Q: What does r2SCAN give for a Liᵢ center in antiferroelectric PbZrO₃?
A: The volume that one added Li atom takes up is 14.7 Å³ and the change of the cell's net moment with one Li atom added is 0.00 μB.

Task: estimate the r2SCAN+rVV10 result for CaTb₂Se₄ (P2/m) (remark: 4f moments left out).
Answer: net magnetic moment 0.00 μB/atom

Q: What does r2SCAN+rVV10 give for V₅Ge₃(112) (I4/mcm)?
A: The work function is 4.06 eV.

Q: What does r2SCAN give for CaAgGe (P-62m)?
A: The bulk modulus is 63 GPa.

Task: estimate the r2SCAN result for Mn4Al11 (P-1).
Answer: largest atomic moment 2.62 μB, magnetisation 0.12 T and size of the spin polarisation at Fermi level 9 %

Q: What does r2SCAN+rVV10 give for KGaH₄P₄O₁₄ (P1̄)?
A: The volume is 11.0 Å³/atom.

Q: What does PBEsol give for La2ReO5 (I4/m)?
A: The formation energy is -2.88 eV/atom.

Task: estimate the r2SCAN+D4 result for Y₂OS₂ (P2₁/c).
Answer: volume 19.1 Å³/atom
Experimentally, it has a volume of 19.20 Å³/atom (293 K, diffraction).

Q: What does r2SCAN+rVV10 give for SrGa5 (P6/mmm)?
A: The density is 5.84 g/cm³, the energy above competing phases is 176 meV/atom, the cohesive energy is 3.08 eV/atom and the states at Fermi level is 0.31 per eV per atom.

Task: estimate the PBEsol+U+V (U and V by linear response) result for BiNi2InO6 (R3) (element: Ni).
Answer: largest moment of an atom by PBEsol+U+V 1.68 μB

Task: estimate the derived from HSE06, and from the study of a defect (r2SCAN, against HSE06's band edges) result for a N(O) center in Cu₂GeO₃ (Cc).
Answer: distance of the dopant's acceptor level from the nearer band edge 0.24 eV

Task: estimate the r2SCAN result for GaSiO₃(110) (I4₁/a).
Answer: ionization energy 5.86 eV